1. AlZnPS (space group R3m): DFT-PBEsol formation energy -0.71 eV per atom
2. ScBiTe3 (space group R3m): rev-vdW-DF2 magnetic moment 0.00 μB per atom
3. AlNi4La2Si3(100) surface (space group P-4m2), spin-unpolarized: DFT (r2SCAN) surface energy 1.47 J/m²
4. 2H-GaS: r2SCAN+D4 magnetic moment 0.00 μB per atom
5. GeSi2O6 (space group C2): r2SCAN, Reuss's bound at 300 K Reuss bulk modulus at 300 K by r2SCAN 40.0 GPa
6. HfTiSb (space group I4/mmm), (110) surface: DFT (r2SCAN) surface energy 1.44 J/m²
7. Ba2P2Se6 (space group P21/c): hybrid DFT (HSE06) lattice thermal conductivity in its best direction at 300 K by the Boltzmann equation in HSE06 0.96 W/(m K)
8. Ga2Si2O7 (space group C2/c): hybrid DFT (HSE06) computed least direct gap 5.94 eV, density 4.18 g/cm³, energy above competing phases 36 meV/atom
9. AlHg2CuTe4 (space group Pmn21): r2SCAN+rVV10 computed band gap 0.52 eV
10. Zn4ErSr (space group P6/mmm): DFT (r2SCAN) (remark: 4f moments left out) magnetic moment 0.00 μB per atom
11. AlZr2C MAX phase (space group P63/mmc), compare: mixture: LDA against the same mixture relaxed again energy in LDA above the mixture of its competing phases 26 meV per atom
12. Sn2Ru (space group I4/mcm): r2SCAN, with independent particles film's extinction coefficient k at 193 nm 2.76, film's refractive index n at 193 nm 1.33, thickness for an optical density of 3 at 193 nm 39 nm
13. ZrSi2O6 (space group C2/c): r2SCAN with the gap of HSE06, with independent particles highest principal long-wave refractive index 1.72, energy of the single oscillator that stands for its dispersion 11.6 eV
14. GaSc3S (space group Pnma): DFT (r2SCAN) (remark: the magnetic order is undecided) largest atomic moment 0.15 μB, magnetisation 0.00 T, size of the spin polarisation at Fermi level 0.00 %, lead of parallel spins over the best other order -1 meV per magnetic atom
15. scheelite-type WBaO4: r2SCAN+U lattice thermal conductivity along a at 300 K by the Boltzmann equation in r2SCAN+U 2.66 W/(m K), lattice thermal conductivity along b at 300 K by the Boltzmann equation in r2SCAN+U 2.66 W/(m K), lattice thermal conductivity along c at 300 K by the Boltzmann equation in r2SCAN+U 2.26 W/(m K), lattice thermal conductivity in its best direction at 300 K by the Boltzmann equation in r2SCAN+U 2.66 W/(m K), free path beyond which half of the heat is carried at 300 K by the Boltzmann equation in r2SCAN+U 20.1 nm, mean lattice thermal conductivity with one isotope of each element at 300 K by the Boltzmann equation in r2SCAN+U 2.53 W/(m K); vs expt.: thermal conductivity = 2.32 W/(m K) (in the basal plane, at 323 K, by the laser flash method, on a single crystal), thermal conductivity = 2.256 W/(m K) (single crystal, along c, 323.15 K, laser flash diffusivity with measured specific heat and density)
16. Au2Ag3Ba3 (space group Cmcm): r2SCAN, intrinsic part, bands filled at 300 K spin Hall conductivity in r2SCAN with the spin along its own flow 69 ħ/e S/cm, spin Hall conductivity in r2SCAN 243 ħ/e S/cm